DFT results

r2SCAN+rVV10 gives chalcopyrite CuInTe₂ an electron density of states mass of 0.057 m_e, an effective density of conduction states at 300 K of 3.4e+17 per cm³, a distance to the next conduction band of 0.79 eV, a hole mass of 0.48 m_e, a hole density of states mass of 1.2 m_e and an effective density of valence states at 300 K of 3.5e+19 per cm³. When CuInTe2 (I-42d) is measured, the hole mass is 0.78 m_e (single crystal, density-of-states mass from hole concentration against temperature).